DFT results

## cubic RhAl3 in #221, manganese at the rhodium position (Mn_Rh), on 1 of 8 sublattice sites
PBEsol results
cell length a: 3.839 Å
doped-site bond distance d_avg, averaged over the 12 nearest neighbours: 2.693 Å
lattice volume change on a per-atom basis: -0.268 %

## (001)-oriented alpha-dicobalt silicide surface, t_film = 13.9 Å
CHGNet 0.3.0 (machine-learned potential) results
surface formation energy: 1.82 J m⁻²

## antifluorite Li2S in Fm-3m, (110) surface, 6.1 Å film
PBE results
VBM depth below vacuum: 5.33 eV

## orthorhombic Rb2PdTe2 in #71
LDA results
formation energy: -0.82 eV atom⁻¹

## GaAlP2 in P-4m2, neutral Ga vacancy, 32-atom cell, from the pure elements
SevenNet-0+D3(BJ) (machine-learned potential) results
ΔE_f: 2.88 eV

## rhombohedral HfTaC2 in #166
PBE results
DOS within ~0.2 eV of E_F: 0.273 states/eV per atom
avg. Fermi velocity v_F: 7.595 10⁵ m/s

## orthorhombic ZrTiGe2O8 in #71, neutral titanium on the zirconium site (Ti_Zr), 48-site supercell
r²SCAN results
calculated max. energy gap near E_F: 1.826 eV
calculated gap between the highest occupied and lowest unoccupied levels: 1.826 eV

## (100)-oriented orthorhombic WMo surface in #65, t_film = 6.3 Å
LDA results
electron work function: 3.82 eV

## orthorhombic Sr2Ni2SiGe in #25, neutral germanium vacancy defect (v_Ge), 24-site supercell
PBEsol results
mean outward relaxation of the nearest neighbours around the defect: 0.244 Å
largest displacement of a host atom: 0.272 Å

## tetragonal HfSnO4 in #109
r²SCAN results
formation energy: -2.87 eV atom⁻¹

## (11-20)-oriented trigonal VNbCN surface in #156, t_film = 4.4 Å
PBE results
electron work function: 3.89 eV

## (111)-oriented L12 MnNi3 surface, t_film = 6.1 Å
PBE results
electron work function: 4.69 eV

## monoclinic disilver carbonate (Ag2CO3) in #11, (001) face, t_film = 14.8 Å
r²SCAN results
electron affinity: 5.38 eV

## tetragonal SnSiGe2 in #115
LDA results
bulk modulus: 69 GPa

## trigonal magnesium germanium nitride (MgGeN2) in #156, (11-20) face, t_film = 16.0 Å
PBE0@PBE results
calculated direct band gap: 2.540 eV
experiment: MgGeN2 (Pna21): band gap 4.28 eV (film, optical transmittance)

## monoclinic HfPtS4 in #10, ultrathin sheet, 2L
r2SCAN+rVV10 results
remark: doubtful: the cells may differ in a second way, such as a distortion that only some of them made, so their differences needn't come from the stated change
electron effective mass m*: 0.42 mₑ